Computed values

At the PET-OMat-S (machine-learned potential) level, TiMoC (P3m1) (remark: doubtful: the cell is unstable against strain in DFT) shows a bulk elastic modulus of 213 GPa. According to GGA-PBEsol, Hf2VN3 (P-3m1) (remark: doubtful) has a bulk elastic modulus of 286 GPa. At the GGA-PBEsol level, TiAl (P-3m1) shows a bulk elastic modulus of 108 GPa. In the lab, TiAl (γ, P4/mmm) shows a bulk modulus of 110 GPa (298 K). According to PET-OMAD-S (machine-learned potential), CsCl-type ScCu has a bulk elastic modulus of 90 GPa. According to GGA-PBE, rock-salt SrTe (Fm-3m) has a bulk elastic modulus of 32 GPa. In the lab, it shows a bulk modulus of 39.5 GPa (powder). According to GGA-PBEsol, YP (Fm-3m) has a bulk elastic modulus of 92 GPa. At the GGA-PBE level, Au shows a bulk elastic modulus of 140 GPa. Experiment gives it a bulk modulus of 173.2 GPa (298 K, isothermal). At the GGA-PBEsol level, α-Zr2N2S (+3% biaxial strain parallel to (0001)) shows a bulk elastic modulus of 140 GPa. At the PET-MAD-S 1.6 (machine-learned potential) level, NbMoRuC (P-6m2) shows a bulk elastic modulus of 260 GPa. According to GGA-PBEsol, wurtzite GaP has a bulk elastic modulus of 84 GPa. When GaP (F-43m) is measured, the bulk modulus is 88.8 GPa. According to GGA-PBEsol, NaNbS2 (P63/mmc) has a bulk elastic modulus of 83 GPa. At the GGA-PBEsol level, B3 ZnO (at 3 GPa) shows a bulk elastic modulus of 160 GPa. Experimentally, ZnO (wurtzite, P63mc) at ambient pressure has a bulk modulus of 139 GPa. According to GGA-PBEsol, TiCuAl (P3m1) has a bulk elastic modulus of 115 GPa. According to PET-OMAD-S (machine-learned potential), full-Heusler TiNi2Sn (at 4 GPa) has a bulk elastic modulus of 178 GPa. According to GGA-PBEsol, CsCl-type RuSi (Pm-3m) has a bulk elastic modulus of 280 GPa. At the GGA-PBEsol level, ordered Cd0.5Zn0.5Te (R3m) shows a bulk elastic modulus of 45 GPa.